We ran HSE06@PBE on wurtzite GaP (uniaxial strain ∥ [11-20]: -1%) and found that its calculated E_gap is 2.09 eV. Experiment gives GaP (P63mc) a band gap of 2.19 eV (nanostructure, film, 10 K, photoluminescence excitation).